Calculated properties

## beryllia (P6_3/m)
SCAN results
computed bandgap energy: 7.0 eV
observed: BeO (wurtzite, P63mc): band gap 10.6 eV

## W3Ge (Pm-3n), neutral point defect C_i, 32-atom cell
r2SCAN meta-GGA results
largest atomic shift in the host crystal: 0.380 Å

## (001) SrMg2Ag surface (Cmcm), 8.4 Å film
r2SCAN meta-GGA results
avg. NN distance r_NN: 2.907 Å
z_max − z_min of the slab's atomic positions: 7.195 Å
shortest interatomic distance: 2.770 Å

## TaCo2Ni (I-4m2), (100) surface, 7.2 Å film
DFT (PBEsol) results
avg. NN distance r_NN: 2.453 Å
z_max − z_min of the slab's atomic positions: 5.359 Å
shortest interatomic distance: 2.417 Å

## Ba2TiSe4 (P2_1/m), neutral point defect V_Se (site 2 of 3), 28-atom cell, from the pure elements
r2SCAN meta-GGA results
defect formation enthalpy ΔH_f: 4.1 eV

## LaCu3P2 (C2/m)
r2SCAN meta-GGA results
K_0: 88 GPa

## CsMo3S3 (P63/m), (10-10) surface, 8.0 Å film
WC results
remark: doubtful: it includes the strain energy of another functional's geometry
surface energy γ: 0.1 J m-2

## (10-10) Sc3Ga4Ge2 surface (P-62m), 5.9 Å film
DFT (PBEsol) results
workfunction: 3.6 eV

## (110) WMo2Ge4Si2 surface (Fmm2), 8.0 Å film
r2SCAN meta-GGA results
avg. NN distance r_NN: 2.499 Å
z_max − z_min of the slab's atomic positions: 7.603 Å
shortest interatomic distance: 2.328 Å

## Pb4O2SBr2 (C2/m), sheet, 1 layer
rVV10 results
computed bandgap energy: 1.7 eV

## BeHgZn2S4 (R3m)
HSE03 results
computed bandgap energy: 1.8 eV

## K4Ag3AuZr2S8 (C2)
DFT (PBEsol) results
average distance from Ag to its 4 nearest neighbors: 2.547 Å
average distance from Au to its 4 nearest neighbors: 2.527 Å

## Au4CuInSn6 (R3), Pt substituting for Au (site 1 of 4), 1 in 8
r²SCAN+SOC results
average DOS within approximately ±0.4 eV of the Fermi level: 0.366 states/eV per atom

## Cd2V2O7 (C2/m)
PET-OMAD-S (machine-learned potential) results
average volume per atom: 14 Å³ per atom
observed: Cd2V2O7 (P-1): volume 12.79 Å³/atom (296 K, diffraction)

## (010) Ca2PtP surface (Amm2), 6.4 Å film
r2SCAN meta-GGA results
workfunction: 3.6 eV

## NaBa4CuC2O10 (I-42m), neutral point defect V_Ba, 36-atom cell
GW (G0W0 from r²SCAN) results
computed largest energy gap near the Fermi level: 2.800 eV
computed energy of the lowest unoccupied state relative to the highest occupied state: 2.800 eV